Task: estimate the LAK result for a (100) slab of Cd3SSeTe (Imm2) (8.9-Å-thick slab).
Answer: ionisation energy 5.67 eV

Q: What does PBE give for Fe6AlAsN2 (I-42m)?
A: The E_form is -0.16 eV atom⁻¹.

Q: What does HSEsol give for TaP (I4_1md) (remark: doubtful: the step to a band edge, which was taken from another method's bands, may not hold here)?
A: The theoretical energy band gap is 0.00 eV.
As measured, it has a band gap of 0 eV (metallic, no gap).

Q: What does PBEsol give for As on the Se site (As_{Se}) in a sheet of SnSeTe (8.33% As substitution)?
A: The density of electronic states g(E) within roughly 0.4 eV on either side of the Fermi level is 0.395 states/eV per atom.

Q: What does r2SCAN give for a (101) slab of W2B (I4/mcm) (7.2-Å-thick slab)?
A: The density of electronic states g(E) within roughly 0.2 eV on either side of the Fermi level is 0.498 states/eV per atom.

Task: estimate the PBE0@PBE result for a thin film exposing the (110) face of KCl (ca. 11 Å thick).
Answer: theoretical energy band gap 6.30 eV

Q: What does r2SCAN+rVV10 give for a neutral vacant O site (Va_{O}) (next to 2 W) in alpha-WO3 (P4/ncc) (32-atom simulation cell) (remark: doubtful)?
A: The total magnetic moment per cell is 0.444 μB and the largest on-site spin moment is 0.040 μB.

Q: What does PBE give for BaHf3O6 (R3m)?
A: The V/N is 13.6 Å³/atom.

Task: estimate the PBE result for Ir4Ni2Pd2Ge3Si5 (Pm) (remark: doubtful: it includes the strain energy of another functional's geometry).
Answer: E_form -0.51 eV atom⁻¹

Task: estimate the r2SCAN+rVV10 result for a sheet of 3R-WS2 (R3m) (4 layers).
Answer: hole conductivity effective mass (directional harmonic mean) 0.723 m_0

Q: What does PET-OMat-S (machine-learned potential) give for CuPt-ordered In0.5Ga0.5As?
A: The V/N is 26.8 Å³/atom.

Task: estimate the r2SCAN result for a (001) slab of WMo2 (Fmmm) (13.3-Å-thick slab).
Answer: density of electronic states g(E) within roughly 0.2 eV on either side of the Fermi level 0.678 states/eV per atom

Task: estimate the LDA result for a neutral vacant Al site (Va_{Al}) (site 3 of 6) in Al3N2P (P3m1) (36-site supercell, all Δμ = 0 relative to the elemental phases) (remark: doubtful: it includes the strain energy of another functional's geometry).
Answer: defect formation enthalpy ΔH_f 5.13 eV

Q: What does PBEsol+D3(BJ) give for the (10-10) surface of layered hexagonal AlN (P63/mmc) (14.3 Å film)?
A: The electron affinity is 2.73 eV.
Experiment gives AlN (P63mc) an electron affinity of 1.9 eV.

Q: What does PBE give for P substituting for O (next to 1 Cd and 3 Zn) in CdZnO2 (R3m) (25% P) (remark: doubtful)?
A: The total magnetic moment per cell is 0.171 μB and the largest on-site spin moment is 0.069 μB.

Task: estimate the PBEsol result for a (010) slab of ordered GaP0.8As0.2 (Cm) (5.8-Å-thick slab) (remark: doubtful).
Answer: theoretical minimum vertical band gap 0.640 eV
Measurements on GaP0.8As0.2 (alloy, F-43m) find a smallest direct gap of 2.44 eV (polycrystal, 1e+17 carriers per cm³, 300 K, electroreflectance).